Calculated properties

We ran PW91 on CrFeGe₂Rh₄ in R3̄m and found that its magnetic moment per atom is 0.96 μB/atom. We ran GGA-PBE on CoO₂SSr in P4/mmm and found that its magnetic moment per atom is 0.54 μB/atom. When C₂CrTi₃ in P6₃/mmc is calculated with GGA-PBEsol, the magnetic moment per atom is 0.33 μB/atom. We ran LDA on AlMn in Pm3̄m and found that its magnetic moment per atom is 0.88 μB/atom. We ran PBE+U on Cr2V2O7 in Ima2 and found that its magnetic moment per atom is 0.73 μB/atom. We ran GGA-PBEsol on YBaCuMnO5 in P4mm and found that its magnetic moment per atom is 0.41 μB/atom. When NaCrGe2O6 in C2/c is calculated with PBE+U, the magnetic moment per atom is 0.30 μB/atom. When AuCoMg in Amm2 (10 GPa) is calculated with GGA-PBE, the magnetic moment per atom is 0.45 μB/atom. When CoPt in Pm3̄m is calculated with WC, the magnetic moment per atom is 1.16 μB/atom. Experiment gives CoPt (CuAu type, P4/mmm) a saturation moment per atom of 1 μB (0 K, ordered state). We ran PBE+U on PbCrF5 in P21/c and found that its magnetic moment per atom is 0.00 μB/atom. When CrO₂ in Pnma (magnetic ordering: ferromagnetic) is calculated with GGA-PBE, the magnetic moment per atom is 0.67 μB/atom. In experiments on CrO2 (tetragonal, P42/mnm), the saturation moment per atom is 0.667 μB (low temperature). We ran GGA-PBEsol on S₂Se₂VW in P6̄m2 and found that its magnetic moment per atom is 0.10 μB/atom. When La2MnTiS6 in Fm-3m is calculated with GGA-PBEsol, the magnetic moment per atom is 0.28 μB/atom. We ran BLYP on O₆RuSnSr₂ in I4/m (-1% equibiaxial strain in (100)) (remark: not the ground state) and found that its magnetic moment per atom is 0.20 μB/atom. When FeLa₂MnO₆ in R3̄ is calculated with GGA-PBE, the magnetic moment per atom is 0.70 μB/atom. When Se₄VW in P6̄m2 (lattice parameters set to WMoSe₄ values) is calculated with r²SCAN, the magnetic moment per atom is 0.17 μB/atom. We ran revTPSS on CoCu in P6₃/mmc and found that its magnetic moment per atom is 0.79 μB/atom. We ran rev-vdW-DF2 on MnTe in Cmcm and found that its magnetic moment per atom is 0.00 μB/atom. We ran r²SCAN on NiO in P4/mmm (lattice parameters set to SnO values) and found that its magnetic moment per atom is 0.69 μB/atom. We ran WC on LaO₃Ti in P3m1 (lattice parameters set to LaLuO₃ values) and found that its magnetic moment per atom is 0.20 μB/atom. Experimentally, unstrained LaO3Ti (phase not stated) has a saturation moment per atom of 0.0014 μB (4.2 K, weak ferromagnet). We ran GGA-PBEsol on Co2Cu in I4/mmm and found that its magnetic moment per atom is 1.15 μB/atom. When Co₃Pd in R3̄m (-2.25% equibiaxial strain in (0001)) is calculated with GGA-PBEsol, the magnetic moment per atom is 1.34 μB/atom. We ran GGA-PBEsol on Co₃Cu₃FeNb in P4̄m2 (-3.6% axial strain along [001] at fixed cross-section) and found that its magnetic moment per atom is 0.56 μB/atom. When CrGeTe₃ in R3̄ (-1% equibiaxial strain in (0001)) is calculated with LDA, the magnetic moment per atom is 0.60 μB/atom. In experiments on CrGeTe3 (R-3), the net moment is 0.6 μB/atom (roughly, at 2 K, by SQUID magnetometry, on a single crystal).